Simulation summary

At the PBE+D3(BJ) level, a (11-20)-oriented surface of rhombohedral Be2Cd2HgTe5 (beryllium cadmium mercury telluride) (R3m, No. 160) (d_slab = 8.6 Å) shows a computed VBM–CBM gap of 1.8 eV.
As measured, bulk SiC (4H, P63mc) has a band gap of 3.2 eV (scanning tunnelling spectroscopy). According to HSE06@PBE, a (10-10)-oriented surface of 4H-SiC (H-capped slab of thickness 10.7 Å) has a computed VBM–CBM gap of 3.6 eV.